DFT results

Compound; Space group; measured; Theory; Result
KAg2PbTe4; I4mm; -; r2SCAN; formation energy -0.41 eV/atom
Li4La3Ge4; Immm; -; r2SCAN; formation energy -0.76 eV/atom
LiAlPoTe; I2_12_12_1; -; an optimally tuned hybrid with spin-orbit coupling; calculated band gap 2.69 eV
Sr2NF; R-3m; -; r2SCAN; calculated least direct gap 2.06 eV
FrCsSn2I6; Fm-3m; -; HSE06; calculated band gap 0.51 eV
anhydrite (CaSO4); Cmcm; volume = 12.72 Å³/atom (diffraction); r2SCAN; volume 12.7 Å³/atom
CdZnSe2; I-42d; -; r2SCAN+rVV10; "density 5.53 g/cm³; energy above competing phases 4 meV/atom; cohesive energy 2.88 eV/atom"
Yb2LuO2(BO3); P2/m; -; r2SCAN; volume 13.1 Å³/atom
CaLaAl2; Fm-3m; -; r2SCAN; magnetic moment 0.00 μB/atom
CsCuTh(CN2)3; P6_3; -; r2SCANh; magnetic moment 0.00 μB/atom
Cs2WO4; Fd-3m; -; r2SCAN; volume 22.6 Å³/atom
Sr3BiN; Pm-3m; -; HSE06; magnetic moment 0.00 μB/atom
YScSnI2; P2/m; -; HSE06; calculated band gap 0.20 eV
KNaV2O6; C2; KNaV2O6 (C2/c): volume = 15.07 Å³/atom (296 K, diffraction); r2SCAN+U; volume 15.5 Å³/atom
K2TiF6; P-3m1; -; PBE0; calculated band gap 8.05 eV
KBa2Ag6; P6/mmm; -; r2SCAN; magnetic moment 0.00 μB/atom
Fr2ZrCdPo4; C2; -; r2SCAN+rVV10; formation energy -0.83 eV/atom
ThMnSi; P4/nmm; -; r2SCAN; magnetisation μ0M in r2SCAN 0.00 T
Pt3Al; Pm-3m; Pt3Al (P4/mbm): formation enthalpy = -280 kJ/mol (quoted from the de Boer 1988 and Pretorius 1991 compilations); PBE; formation energy -0.68 eV/atom
Th3CO4; R-3m; -; r2SCAN; magnetic moment 0.00 μB/atom
Rb6I3Cl; R-3c; -; r2SCAN+rVV10; calculated least direct gap 0.43 eV
Cs3Fe8As8; P4/mmm; -; r2SCAN; "density 4.99 g/cm³; energy above competing phases 29 meV/atom; cohesive energy 3.59 eV/atom; states at Fermi level 0.18 per eV per atom"
RbK2Au7; Cmmm; -; r2SCAN; formation energy -0.30 eV/atom
FeSeS; P21/c; -; r2SCAN; "shear modulus 116 GPa; Young's modulus 272 GPa"